Calculated properties

We ran DFT-PBEsol on cubic diamond (C) (+0.8% uniaxial strain along [001]) and found that its volume per atom is 5.6 A^3/atom. As measured, unstrained C (Fd-3m) has a volume of 5.67 Å³/atom (323 K, diffraction).

When white tin (Sn) (+1.5% biaxial strain in the (001) plane) is calculated with GFN1-xTB (tight binding), the volume per atom is 22.8 A^3/atom. In the lab, unstrained Sn (I41/amd) shows a volume of 27.06 Å³/atom (298 K, diffraction).

We ran DFT-r2SCAN on CdO (Fm-3m) (at 4 GPa) and found that its volume per atom is 12.8 A^3/atom. Experiment gives CdO (Fm-3m) at ambient pressure a volume of 12.94 Å³/atom (diffraction).

When GaCu intermetallic (P3m1, #156) is calculated with DFT-PBEsol, the volume per atom is 13.8 A^3/atom.